DFT results

PBE+D3(BJ) run on CdHgBr2I2 (#115), uniaxial strain ∥ [110]: +1% finished: a-axis length = 4.323 Å, lattice parameter c = 11.80 Å, crystallographic density Dx = 5.475 g/cc, mean nearest-neighbour (NN) spacing = 2.742 Å, shortest center-to-vertex distance in the Cd coordination polyhedron = 2.804 Å, longest Cd–X distance (X = first-shell neighbor) = 2.804 Å
PBE run on Y5Fe2Co3Ga (#63) finished: a-axis length = 4.189 Å, b-axis lattice constant = 10.12 Å, lattice parameter c = 20.41 Å
PBE run on LuFeB3C (#55) finished: a-axis length = 5.699 Å, b-axis lattice constant = 10.87 Å, lattice parameter c = 3.393 Å
PBE run on AgCuZn2 (P4/mmm), +3% uniaxial strain along [110] finished: a-axis length = 3.081 Å, lattice parameter c = 6.199 Å, crystallographic density Dx = 8.531 g/cc, mean nearest-neighbour (NN) spacing = 2.615 Å, shortest center-to-vertex distance in the Zn coordination polyhedron = 2.567 Å, longest Zn–X distance (X = first-shell neighbor) = 3.081 Å
PBEsol run on SiSn (R3m) finished: a-axis length = 4.222 Å, lattice parameter c = 52.12 Å, crystallographic density Dx = 4.544 g/cc, mean nearest-neighbour (NN) spacing = 2.521 Å, shortest center-to-vertex distance in the Si coordination polyhedron = 2.349 Å, longest Si–X distance (X = first-shell neighbor) = 2.599 Å
PBEsol run on Bi2RuFeO6 (R3) finished: a-axis length = 5.618 Å, lattice parameter c = 13.29 Å, crystallographic density Dx = 9.199 g/cc, mean nearest-neighbour (NN) spacing = 2.069 Å, shortest center-to-vertex distance in the Fe coordination polyhedron = 1.973 Å, longest Fe–X distance (X = first-shell neighbor) = 2.104 Å
PBE run on ordered Mg0.5Zn0.5O (#166), uniaxial strain ∥ [0001]: -1.2% finished: a-axis length = 3.050 Å, lattice parameter c = 14.63 Å, crystallographic density Dx = 5.142 g/cc, mean nearest-neighbour (NN) spacing = 2.130 Å, shortest center-to-vertex distance in the Mg coordination polyhedron = 2.119 Å, longest Mg–X distance (X = first-shell neighbor) = 2.119 Å
PBE run on Zr6Mn7Al16 (#225) finished: a-axis length = 12.30 Å
PBEsol run on Si3C (#156), 1.5 GPa finished: a-axis length = 3.337 Å, lattice parameter c = 17.74 Å, crystallographic density Dx = 2.803 g/cc, mean nearest-neighbour (NN) spacing = 2.010 Å, shortest center-to-vertex distance in the Si coordination polyhedron = 1.896 Å, longest Si–X distance (X = first-shell neighbor) = 2.333 Å
PBE run on Li6In5Al (#156), 2.5 GPa finished: a-axis length = 4.718 Å, lattice parameter c = 11.49 Å, crystallographic density Dx = 4.817 g/cc, mean nearest-neighbour (NN) spacing = 2.827 Å, shortest center-to-vertex distance in the In coordination polyhedron = 2.784 Å, longest In–X distance (X = first-shell neighbor) = 3.416 Å
LDA run on Pt2Pd2GeSi3 (Pm), -1.5% biaxial strain in the (001) plane finished: a-axis length = 5.482 Å, b-axis lattice constant = 3.506 Å, lattice parameter c = 6.069 Å, crystallographic density Dx = 10.82 g/cc, mean nearest-neighbour (NN) spacing = 2.409 Å, shortest center-to-vertex distance in the Ge coordination polyhedron = 2.482 Å
PBEsol run on wurtzite cadmium telluride finished: a-axis length = 4.585 Å, lattice parameter c = 7.521 Å, crystallographic density Dx = 5.822 g/cc, mean nearest-neighbour (NN) spacing = 2.811 Å [expt.: a = 4.57, c = 7.47 Å (hexagonal), density 5.9 g/cm³ (wurtzite, 300 K)]
PBE+D3(BJ) run on HfWS2Se2 (#156), 2 GPa finished: a-axis length = 3.361 Å, lattice parameter c = 24.20 Å, crystallographic density Dx = 8.196 g/cc, mean nearest-neighbour (NN) spacing = 2.511 Å, shortest center-to-vertex distance in the Hf coordination polyhedron = 2.493 Å, longest Hf–X distance (X = first-shell neighbor) = 2.638 Å
PBE+U run on La3Al5CrO14 (#5) finished: a-axis length = 14.17 Å, b-axis lattice constant = 8.125 Å, lattice parameter c = 5.028 Å, β angle of the conventional unit cell = 90.80 deg
PBE run on CsB2C6 (#38) finished: a-axis length = 6.100 Å, b-axis lattice constant = 5.100 Å, lattice parameter c = 9.052 Å, crystallographic density Dx = 2.673 g/cc, mean nearest-neighbour (NN) spacing = 1.661 Å, shortest center-to-vertex distance in the C coordination polyhedron = 1.420 Å
PBE run on Si2CGe (P3m1) finished: a-axis length = 3.470 Å, lattice parameter c = 5.977 Å, crystallographic density Dx = 3.751 g/cc, mean nearest-neighbour (NN) spacing = 2.054 Å
PBE run on PbGeCO6 (#3), 7.5 GPa finished: a-axis length = 4.562 Å, b-axis lattice constant = 5.588 Å, lattice parameter c = 5.004 Å, crystallographic density Dx = 5.590 g/cc, mean nearest-neighbour (NN) spacing = 1.580 Å, shortest center-to-vertex distance in the C coordination polyhedron = 1.382 Å
PBEsol run on Ti4Nb3Al9 (P4/mmm), -3% biaxial strain in the (001) plane finished: a-axis length = 5.431 Å, lattice parameter c = 8.376 Å, crystallographic density Dx = 4.793 g/cc, mean nearest-neighbour (NN) spacing = 2.711 Å, shortest center-to-vertex distance in the Ti coordination polyhedron = 2.715 Å, longest Ti–X distance (X = first-shell neighbor) = 2.845 Å [expt.: unstrained Ti4Nb3Al9 (P4/mmm): a = 5.607, c = 8.27 Å (X-ray diffraction)]
PBE run on In3AlSb3As (#47) finished: a-axis length = 4.048 Å, b-axis lattice constant = 5.882 Å, lattice parameter c = 8.883 Å, crystallographic density Dx = 6.372 g/cc, mean nearest-neighbour (NN) spacing = 2.870 Å, shortest center-to-vertex distance in the Al coordination polyhedron = 2.845 Å
PBE run on Pb3Ti2SnO9 (#8), uniaxial strain ∥ [001]: -2% finished: a-axis length = 11.15 Å, b-axis lattice constant = 5.500 Å, lattice parameter c = 7.177 Å, crystallographic density Dx = 7.533 g/cc, mean nearest-neighbour (NN) spacing = 2.021 Å, shortest center-to-vertex distance in the Ti coordination polyhedron = 1.737 Å
PBE+U run on Gd2AgSiP (#36) finished: a-axis length = 4.168 Å, b-axis lattice constant = 15.44 Å, lattice parameter c = 7.173 Å
PBE run on wurtzite CdS (P63mc), at 4 GPa finished: a-axis length = 4.106 Å, lattice parameter c = 6.688 Å, crystallographic density Dx = 4.913 g/cc, mean nearest-neighbour (NN) spacing = 2.511 Å, shortest center-to-vertex distance in the Cd coordination polyhedron = 2.511 Å, longest Cd–X distance (X = first-shell neighbor) = 2.516 Å [expt.: CdS (hexagonal, P63mc) at ambient pressure: a = 4.137, c = 6.716 Å, density 4.826 g/cm³ (single crystal, 298 K)]
PBE run on AuCuNiSn (Pmn21), +0.5% uniaxial strain along [001] finished: a-axis length = 4.431 Å, b-axis lattice constant = 4.736 Å, lattice parameter c = 5.935 Å, crystallographic density Dx = 11.68 g/cc, mean nearest-neighbour (NN) spacing = 2.697 Å, shortest center-to-vertex distance in the Au coordination polyhedron = 2.711 Å
rev-vdW-DF2 run on Ge2Ga2Te5 (#160), (0001) plane strained biaxially by +1.5% finished: a-axis length = 4.157 Å, lattice parameter c = 50.01 Å, crystallographic density Dx = 6.142 g/cc, mean nearest-neighbour (NN) spacing = 2.830 Å, shortest center-to-vertex distance in the Ge coordination polyhedron = 2.811 Å, strain component in the direction normal to (0001) = -1.543 %